According to PET-MAD-S 1.6+D3(BJ) (machine-learned potential), Bi3Te2Se in P3m1, #156 (remark: without LO-TO splitting) has a top optical phonon of 158 cm-1. At the DFT (PBEsol) level, wurtzite SiC (+2% (0001) biaxial strain, out-of-plane dimension fixed) shows a lowest optical phonon at the zone centre (negative if imaginary) of 254.1 cm⁻¹ and a mean electronic relative permittivity of 7.259. Experiment gives unstrained SiC (P63mc) an electronic permittivity of 6.51 (in the basal plane, long-wavelength limit of Cauchy fit to measured indices). At the rev-vdW-DF2 level, Al3B3N5P in Amm2 shows a density of states within about 0.4 eV of the Fermi level of 0.105 states/eV per atom. According to DFT (PBE), InGaAl2O6 in Cm, #8 ((001) biaxial strain, ε = +1%) has an energy relative to the unstrained cell of 1.431 meV/atom and a mean in-plane stress, positive in tension of 2.325 GPa. According to optB88-vdW, SnPt2Se6 in P-3m1, #164 (remark: doubtful: it includes the strain energy of another functional's geometry) has an energy of formation of -0.32 eV/atom. According to PET-OMat-S+D3(BJ) (machine-learned potential), SnPtS4 in P2/m, #10 (pressure: 1 GPa) has a volume of 19.4 Å³/atom. According to DFT (PBEsol), Ta5NbC6 in Pmmm, #47 ((001) biaxial strain, ε = -1.5%) has a lattice constant a of 3.092 Å, a lattice constant b of 4.376 Å, a lattice constant c of 9.505 Å, a density of 13.81 g/cm³, a mean distance to the nearest neighbour of 2.188 Å and a shortest distance from Ta to its first shell of neighbours of 2.188 Å. At the DFT (PBE) level, Ge2HfZrO6 in I4mm (at 6 GPa) shows a mean electron mass of 0.48 m_e. At the rev-vdW-DF2 level, PbSiCSn in R3m, #160 shows a density of states within about 0.2 eV of the Fermi level of 0.284 states/eV per atom. At the DFT (PBEsol) level, ordered In0.5Sc0.5N in P3m1, #156 (ε_[1-100] = -2%, uniaxial) shows a mean electron mass of 0.21 m_e. At the r2SCAN meta-GGA level, AgNbO3 in Fd-3m, #227 shows a volume of 14.1 Å³/atom. In the lab, AgNbO3 (Pbcm) shows a volume of 12.15 Å³/atom (292 K, diffraction). At the DFT (PBEsol) level, B2AlAsSb2 in P3m1, #156 shows a volume of 19.6 Å³/atom.